MACE-MPA-0 (machine-learned potential) predicts that MgTiZn (P4/nmm) (remark: doubtful: it relaxed to a cell whose proportions differ from the given one's by over 8%) has a heat of formation of -0.11 eV atom⁻¹.
PET-OMat-S (machine-learned potential) predicts that Nb2ZnC (P63/mmc) (ε_biax = +2% in the (10-10) plane, all other strains zero) has a lowest zone-center optical phonon frequency (negative if imaginary) of 52.94 cm-1.
GGA-PBEsol gives Ti2ZnSn (P4/mmm) (remark: without LO-TO splitting) an ω_max(Γ) of 298 cm-1.
AM05 gives Co3Si (Pm-3m) a magnetic moment per atom of 0.26 μB per atom.
r²SCAN predicts that Nb2MoO8 (P1) (ε_biax = +2.4% in the (001) plane, all other strains zero) has a lowest zone-center optical phonon frequency (negative if imaginary) of 67.37 cm-1, a relative permittivity εr (electronic contribution, averaged over directions) of 4.609 and an isotropically averaged refractive index n(λ → ∞) of 2.147.
RPA@r2SCAN predicts that gamma-magnesium dihydride (Pbcn) (Pbcn starting configuration) has a heat of formation of -0.29 eV atom⁻¹. When MgH2 (rutile, P42/mnm) is measured, the formation enthalpy is -75 kJ/mol.
LDA predicts that Li2AgSn (Fm-3m) has a density of electronic states g(E) within roughly 0.2 eV on either side of the Fermi level of 0.268 states/eV per atom and an avg. Fermi velocity vF of 11.23 10⁵ m/s.
HSE predicts that RaSnF6 (R-3) has a theoretical band-gap energy of 7.72 eV.
OFR2 predicts that ordered Ta1.5Nb0.5WRu (Pmm2) (remark: doubtful: it includes the strain energy of another functional's geometry) has a heat of formation of -0.26 eV atom⁻¹.
r²SCAN gives Sr2Al3Ge (R-3m) (using the Sr2Al3Sn cell parameters) a room-temperature resistivity of 37.4 μΩ-cm.
GGA-PBEsol gives gray tin (elemental tin) ((110) biaxial strain, ε = -1%) (remark: without LO-TO splitting) an ω_max(Γ) of 187 cm-1. In the lab, Sn (alpha (diamond cubic), Fd-3m) shows a highest zone-centre phonon of 196.7 cm⁻¹ (film, 300 K, Raman mapping).
r2SCAN+D3(BJ) gives yttrium digermanate (C2/m) a highest Gamma-point phonon wavenumber of the calculated cell of 968.9 cm-1.